[OFR2] InAl4P5 (R3m, #160): volume per atom = 21.3 Å^3/atom
[PET-OMAD-S (machine-learned potential)] Zn3Ga (I4/mmm, #139): volume per atom = 14.8 Å^3/atom
[DFT (r2SCAN)] FeRh2In (R-3m, #166), (0001)-plane biaxial strain: +2% (remark: not the ground state): volume per atom = 15.3 Å^3/atom
[DFT (r2SCAN)] SrAgPO4 (Cmcm, #63): volume per atom = 14.1 Å^3/atom
[SG4] Al5As2P3 (R3m, #160): volume per atom = 21.2 Å^3/atom
[AM05] TiNiIrSn (I-4m2): volume per atom = 14.8 Å^3/atom
[PET-OMat-S (machine-learned potential)] NaMgP (P4/nmm, #129): volume per atom = 21.6 Å^3/atom
[DFT (LDA)] ZrPt3B (Pm-3m, #221): volume per atom = 15.0 Å^3/atom
[DFT (PBEsol)] VGaO3 (R-3, #148): volume per atom = 9.8 Å^3/atom
[rVV10] Ag2HgSnS2Se2 (Fmm2), -2.4% biaxial strain in the (001) plane: volume per atom = 27.2 Å^3/atom
[BEEF-vdW] Zr2Sn3S4Se6 (P3m1): volume per atom = 27.5 Å^3/atom
[WC] SrPtGa (P-6m2): volume per atom = 23.6 Å^3/atom
[DFT (PBEsol)] V4PdPt (P2/m, #10): volume per atom = 13.6 Å^3/atom
[DFT (r2SCAN)] ZrZnIn (P63/mmc, #194): volume per atom = 19.4 Å^3/atom
[AM05] Hf2AgGa (Fm-3m): volume per atom = 18.3 Å^3/atom
[DFT (PBEsol)] LiAgS (Cmme, #67): volume per atom = 18.5 Å^3/atom
[MACE-MPA-0 (machine-learned potential)] Sr2IrCu (R3m, #160): volume per atom = 32.0 Å^3/atom
[DFT (PBEsol)] IrGe2 (Pnnm, #58): volume per atom = 16.9 Å^3/atom
[DFT (PBEsol)] rhombohedral BaTiO3 (R3m, #160), (11-20)-plane biaxial strain: -1.6%: volume per atom = 12.4 Å^3/atom; vs experimental value: unstrained BaTiO3 (R3m): volume 12.84 Å³/atom (diffraction)
[DFT (r2SCAN)] ZnAlAsO (Pca21, #29): volume per atom = 16.4 Å^3/atom
[WC] BaAgC2 (P4/mmm, #123): volume per atom = 19.0 Å^3/atom
[DFT (LDA)] SiBr2Cl (C2/m), at 2 GPa: volume per atom = 24.6 Å^3/atom
[PET-MAD-S 1.6 (machine-learned potential)] ottemannite (Sn2S3), ε_[010] = +0.5%, uniaxial: volume per atom = 24.7 Å^3/atom; vs experimental value: unstrained Sn2S3 (Pnma): volume 23.28 Å³/atom (diffraction)
[DFT (r2SCAN)] TlMgInI2Br4 (C2, #5): volume per atom = 36.3 Å^3/atom
[DFT (PBEsol)] MgCdZn2O4 (Amm2): volume per atom = 13.4 Å^3/atom
[hybrid DFT (HSE06)] K2AlF5 (P4/mmm, #123): volume per atom = 16.6 Å^3/atom; vs experimental value: volume 16.45 Å³/atom (diffraction)
[SevenNet-0 (machine-learned potential)] MnFeO3 (R3, #146): volume per atom = 10.7 Å^3/atom
[DFT (r2SCAN)] LiBa2AgAs2 (P-6m2, #187): volume per atom = 27.6 Å^3/atom
[SevenNet-l3i5 (machine-learned potential)] AgAu2 (C2/m, #12): volume per atom = 18.1 Å^3/atom
[WC] Ga2AlN2P (Imm2, #44), (100)-plane biaxial strain: +1.5%: volume per atom = 14.3 Å^3/atom
[BEEF-vdW] Sc4InAl (P-6m2, #187): volume per atom = 22.3 Å^3/atom
[optPBE-vdW] PdAl2 (P-62m, #189): volume per atom = 15.7 Å^3/atom